DFT results

compound; space group; case; method; remark; result; measured
tetragonal SrHfO₃; -; (100)-oriented surface, film thickness 11.4 Å; PBE; -; conduction band minimum below the vacuum level 2.14 eV; -
VRuN; I4̄m2; (100)-oriented surface, film thickness 6.1 Å; MACE-MPA-0 (machine-learned potential); -; γ_surf 1.39 J m⁻²; -
Co₃Al₂Fe; P3̄m1; -; PET-OMat-S (machine-learned potential); -; "Voigt–Reuss–Hill shear modulus 100.0 GPa; Hill-averaged Young's modulus 253.4 GPa; largest normal-mode wavenumber at the simulation cell's Brillouin-zone center 354.4 cm^-1; E_mix (ref. CoAl and CoFe, both Pm3̄m) -4.143 meV atom⁻¹; Voigt-Reuss-Hill Poisson ratio ν_VRH 0.267; polycrystalline P-wave velocity 6.774 km s⁻¹"; -
Si₅C₃Ge₂; Cm; bismuth at the silicon position (BiSi) (site 5 of 5), site fraction 1/15; LDA; -; average DOS within approximately ±0.4 eV of the Fermi level 0.148 states/eV per atom; -
Sc₂SeTe₂; -; 2D form; PBEsol; doubtful; conduction band minimum below the vacuum level 4.79 eV; -
SnSb₂Te₄; R3̄m; 2D form, number of layers: 1; LAK; -; conduction band minimum below the vacuum level 4.00 eV; -
Cr; -; (001) film, about 10 Å thick, with Ni for the outermost Cr; PBEsol; -; work function φ 4.95 eV; -
La₃Sc₂GaTe₉; P31m; -; PBE0; -; theoretical E_gap 1.93 eV; -
H₂CdO₂; P3̄m1; 2D form, 3-layer; PBE+D3(BJ); doubtful; hole effective mass m_h* harmonically averaged over directions 1.101 m_e; -
TaNO; C2/m; -; PBE; -; theoretical direct band gap 2.434 eV; smallest direct gap 2.59 eV (powder, optical)
Pb3Cd2Te5; C2/m; -; PET-OMAD-S (machine-learned potential); -; bulk modulus B 44 GPa; -
LuReNiAl; F-43m; -; PBE+rVV10L; -; "average DOS within approximately ±0.2 eV of the Fermi level 0.796 states/eV per atom; mean carrier speed at the Fermi energy 4.007 10⁵ m/s"; -
ZrRuN₂; R3̄m; (112̄0)-oriented surface, film thickness 9.9 Å; LDA; -; theoretical E_gap 0.00 eV; -
VCoSi; Pnma; (010)-oriented surface, film thickness 3.5 Å; r²SCAN; -; theoretical E_gap 0.00 eV; -
PtPd₅Si₃; Amm2; -; PBEsol; -; "average DOS within approximately ±0.2 eV of the Fermi level 0.201 states/eV per atom; Voigt–Reuss–Hill shear modulus 61.20 GPa; Hill-averaged Young's modulus 167.3 GPa; Voigt-Reuss-Hill Poisson ratio ν_VRH 0.367; polycrystalline P-wave velocity 5.212 km s⁻¹; S-wave velocity of the polycrystalline material 2.391 km s⁻¹"; -
CdS; P6₃/mmc; -; PBE; -; "a-axis lattice constant 3.883 Å; c-axis lattice parameter 6.488 Å; D_calc 5.664 g/cm^3; nearest-neighbor distance averaged over all atoms 2.767 Å; shortest interatomic distance d_min 2.767 Å"; CdS (P63mc): density 4.82 g/cm³ (300 K)